DFT results

At the DFT-r2SCAN level, tetragonal ordered Cd0.2Zn0.8O (I4/mmm) ((001) plane strained biaxially by +1%) shows a mean atomic volume of 10.7 Å³ per atom.

At the PBE0 level, orthorhombic BeSe2 (Pnnm) (P = 2 GPa) shows a mean atomic volume of 17.1 Å³ per atom.

According to r2SCAN+D3(BJ), C6H6 (Pbca) (+2.25% biaxial strain in the (010) plane) has a mean atomic volume of 9.5 Å³ per atom. As measured, unstrained C6H6 (Pbca) has a volume of 10.30 Å³/atom (150 K, diffraction).

According to PET-OMat-S (machine-learned potential), tetragonal Cd3Ni4Si (P4/mmm) (P = 9 GPa) has a mean atomic volume of 13.3 Å³ per atom.